First-principles data

cubic PbCsBr3, strained +3.6% in shear between [110] and [001] by PBEsol (remark: without LO-TO splitting) → highest zone-center phonon frequency 104 cm-1
ordered ZnS0.5Se0.5, two-dimensional structure by PET-OMat-S (machine-learned potential) (remark: without LO-TO splitting) → highest zone-center phonon frequency 267 cm-1
SnTiZr2S8 [C2/m, No. 12] by PET-MAD-S 1.6 (machine-learned potential) (remark: without LO-TO splitting) → highest zone-center phonon frequency 349 cm-1
PdCd2 [I4/mmm, No. 139] by rev-vdW-DF2 (remark: without LO-TO splitting) → highest zone-center phonon frequency 142 cm-1
wurtzite BN, (11-20) in-plane biaxial strain of -1% by PBEsol (remark: without LO-TO splitting) → highest zone-center phonon frequency 1131 cm-1; vs experimental value: unstrained BN (hexagonal, P63/mmc): highest zone-centre phonon 1370 cm⁻¹ (Lorentz oscillator parameters from literature infrared data)
ordered PbS0.5Se0.5 [R-3m, No. 166], biaxially strained by +4.5% in the (0001) plane, cell otherwise fixed by PBE (remark: without LO-TO splitting) → highest zone-center phonon frequency 161 cm-1
ordered Ga0.5Al0.5As0.5P0.5 [Pmm2, No. 25], pressurized to 4.5 GPa by PBEsol (remark: without LO-TO splitting) → highest zone-center phonon frequency 454 cm-1
ordered Cd0.5Zn0.5O [R3m, No. 160], (11-20) in-plane biaxial strain of +1% by PBE+D4 (remark: without LO-TO splitting) → highest zone-center phonon frequency 524 cm-1